r2SCAN meta-GGA predicts that a (001) surface slab of SiO2 (ca. 9 Å thick, outermost oxygen exchanged for selenium) has a calculated minimum direct band gap of 2.882 eV.

r2SCAN+D4 gives rutile MgF2 in P42/mnm a calculated minimum direct band gap of 8.117 eV. In the lab, MgF2 (P42/mnm) shows a band gap of 12.0 eV.

HSE06@PBE predicts that a (0001) surface slab of CdSnO3 (approximately 15 Å thick, indexed in the ordered unit cell, with Mg on the outermost Cd sites) has a calculated minimum direct band gap of 3.304 eV.

HSE06 hybrid DFT gives a sheet of beta-GaS in P63/mmc (4 layers) a calculated minimum direct band gap of 2.835 eV. In experiments on bulk GaS (P63/mmc), the smallest direct gap is 2.92 eV (modulated reflectance at room temperature).

HSE06@PBE predicts that the (010) face of Nb2O5 in Pmmn (6.4 Å thick layer) has a calculated minimum direct band gap of 4.753 eV. Experimentally, bulk Nb2O5 (orthorhombic, Pbam) has a band gap of 3.5 eV.

PBE+D3 gives cubic RbBH4 in F-43m a calculated minimum direct band gap of 6.143 eV.

HSE06@PBE predicts that a sheet of MoSSe in Cm (3 layers) has a calculated minimum direct band gap of 1.855 eV.

HSE06@PBE predicts that MgSn5O6 in Pmm2 has a calculated minimum direct band gap of 2.162 eV.

HSE06 hybrid DFT predicts that the (110) face of zinc-blende SiGe (7.9 Å film with H-terminated surfaces) has a calculated minimum direct band gap of 1.984 eV.

GGA-PBE predicts that the (11-20) face of Na6SbBi in P-6m2 (5.4 Å thick layer) has a calculated minimum direct band gap of 0.408 eV.

HSE06@PBE predicts that the (10-10) face of K2PtF6 in P-3m1 (20.4 Å thick layer) has a calculated minimum direct band gap of 4.603 eV.

HSE06@PBE predicts that the (010) face of orthorhombic AgInS2 (12.3 Å thick layer) has a calculated minimum direct band gap of 2.069 eV. In the lab, bulk AgInS2 (Pna21) shows a band gap of 1.98 eV (300 K, polarized electroreflectance).